Calculated properties

Cr4Ru in I4/m ((001) biaxial strain, ε∥ = +2%, ε⊥ = 0) was studied in DFT (PBEsol), where its density of states within about 0.2 eV of the Fermi level equals 1.191 states/eV per atom, its energy relative to the unstrained cell equals 18.79 meV/atom and its mean in-plane stress, positive in tension equals 12.27 GPa. Within PET-OMAD-S (machine-learned potential), AgAl in Cmcm is found to have a volume of 16.4 Å³ per atom. Measurements on AgAl (R-3m) find a volume of 17.18 Å³/atom (diffraction). Within rSCAN, Al4P3As in P-4m2 is found to have a theoretical band gap of 1.72 eV. Sc3S4 in I4/mmm (+0.8% equibiaxial strain in (100)) was studied in PET-MAD-S 1.6 (machine-learned potential), where its energy relative to the unstrained cell equals 1.584 meV/atom and its mean in-plane stress, positive in tension equals 1.575 GPa. Within rev-vdW-DF2, Ge2Bi2Se5 in R3m is found to have a volume of 27.7 Å³ per atom. Mg3PtAl3Si2 in P-62m was studied in DFT-LDA, where its volume equals 16.8 Å³ per atom. CaSnTe2 in P4/mmm ((001) biaxial strain, ε∥ = -4.5%, ε⊥ = 0) was studied in SOGGA11, where its energy relative to the unstrained cell equals 65.02 meV/atom and its mean in-plane stress, positive in tension equals -8.045 GPa. Within SCAN, Mg6Ir2Cu in P-3m1 is found to have a volume of 16.1 Å³ per atom.